Calculated properties

crystal  space group  case  functional  remark  result  measured
Ba2SbTaO6  P4/mmm  at 8 GPa  PBE  -  cell length a 4.165 angstrom; c 8.415 angstrom; ρ_calc 7.658 g/cm^3; mean nearest-neighbour (NN) spacing 2.212 angstrom; ⟨d⟩ from the Ba site to its 12 NNs 2.957 angstrom  -
monoclinic Fe3Ni2  C2/m  [001] axis strained uniaxially by -0.75%  PBE  -  V/N 11.4 Å³ per atom  -
SnZn3O4  P3m1  at 8 GPa  PBEsol  -  V/N 12.4 Å³ per atom  -
Fe2Co2N  P4/mmm  -1.6% biaxial strain in the (001) plane  LDA  -  near-Fermi-level density of states (DOS, window half-width ≈ 0.2 eV) 1.135 states/eV per atom; spin polarization near the Fermi level -23.65 %; largest single-site spin moment (m_max) 1.988 μB  -
orthorhombic titanium orthosilicate  Cmmm  cell parameters taken from SnSiO4  LDA  -  lowest zone-center optical phonon frequency (negative if imaginary) -110.2 cm-1  -
HfTiSe2Te2  -  isolated sheet  PBE  -  work function Φ 4.94 eV  -
orthorhombic ordered InP0.5As0.5  Pmn21  -  GFN1-xTB (tight binding)  -  V/N 27.3 Å³ per atom  -
trigonal Al6P5As  P3m1  cell parameters taken from Ga6P5As  PBEsol  -  static dielectric constant κ 10.6  -
rhombohedral SrAl2ZrO6  R32  -  rigid-ion Morse (force field)  -  V/N 10.4 Å³ per atom  -
tetragonal ordered Ge0.75Sn0.25  P-4m2  -  GFN1-xTB (tight binding)  -  V/N 26.1 Å³ per atom  -
B2 CoFe  Pm-3m  -  PBE  -  near-Fermi-level density of states (DOS, window half-width ≈ 0.2 eV) 0.721 states/eV per atom; spin polarization near the Fermi level -62.50 %; largest single-site spin moment (m_max) 2.745 μB  ordered moment = 2.9 μB (for Fe)
orthorhombic PdNi6AuIn4  Pmm2  -  PBEsol  doubtful: it includes the strain energy of another functional's geometry  formation energy per atom -0.05 eV atom⁻¹  -
rhombohedral EuTl3Si7  R-3c  -  PBE+U  -  formation energy per atom 0.40 eV atom⁻¹  -
trigonal ScGa4AlN6  P3m1  -  PET-OMAD-S (machine-learned potential)  -  G_VRH 79.25 GPa; E_Hill 206.3 GPa; C11 302.5 GPa; C12 118.8 GPa; C13 97.96 GPa; C33 325.1 GPa  -
zinc-blende SiGe  F-43m  -  PBEsol  -  cell length a 5.557 angstrom; ρ_calc 3.898 g/cm^3; mean nearest-neighbour (NN) spacing 2.406 angstrom  -
LiCu4PAs2  P4/mmm  -  PBE+D3(BJ)  -  near-Fermi-level density of states (DOS, window half-width ≈ 0.2 eV) 0.518 states/eV per atom  -
orthorhombic ordered Sn0.25Si0.75O2  Cmmm  -  HSE06@PBE  -  theoretical E_gap 5.39 eV  -
cubic nickel disilicide  Fm-3m  -  RPBE  -  electronic density of states at the Fermi level N(EF) 0.308 states/eV per atom  -
ZrMoWTiO8  Pm  -  PET-OMat-S (machine-learned potential)  doubtful: it relaxed to a cell whose proportions differ from the given one's by over 8%; without LO-TO splitting  highest Γ-point phonon frequency 786 cm-1  -
RbK2FeF5  P4/mbm  -  r2SCAN  -  largest single-site spin moment (m_max) 3.690 μB  -
1T-titanium diselenide  P-3m1  -  r2SCAN+rVV10  -  V/N 22.1 Å³ per atom  volume = 21.80 Å³/atom (diffraction)
orthorhombic CuInPI  I212121  -  revPBE  -  V/N 29.8 Å³ per atom  -
fluorite hafnium oxide  -  -  HSE06@PBE  -  theoretical direct gap Eg,dir 5.627 eV  HfO2 (monoclinic, P21/c): smallest direct gap = 5.61 eV (powder, 300 K, diffuse reflectance)
TiWVN3  Imm2  -  PET-OMat-S (machine-learned potential)  -  lowest zone-center optical phonon frequency (negative if imaginary) -176.9 cm-1  -
cubic LaPbAlTiO6  F-43m  [001] axis strained uniaxially by +1%  PBEsol  -  V/N 11.4 Å³ per atom  -
tetragonal Ba2ZrTiO6  P4/mmm  uniaxial [110] strain of +3%, laterally clamped  PBEsol  -  energy difference ΔE with respect to the unstrained lattice 10.53 meV/atom; uniaxial stress σ (positive in tension) 8.420 GPa  -
orthorhombic TaTi2C3  Immm  -  SCAN  -  near-Fermi-level density of states (DOS, window half-width ≈ 0.2 eV) 0.250 states/eV per atom  -
cubic GeSiO3  Pm-3m  -  PBE  -  K0 221 GPa  -
cubic ordered MgTe0.25Se0.75  P-43m  -  PET-OMat-S (machine-learned potential)  -  V/N 28.7 Å³ per atom  -
tetragonal GeBiSbSe4  I-4m2  -  WC  doubtful: it includes the strain energy of another functional's geometry  formation energy per atom -0.20 eV atom⁻¹  -
orthorhombic Cd5S3SeTe  Imm2  -  r2SCAN  doubtful  directionally averaged hole effective mass (harmonic mean) 0.324 m0  -
tetragonal TiNbNi4Al2  P4/mmm  cell parameters taken from TiNbRu4Al2  revTPSS  -  theoretical E_gap 0.00 eV  -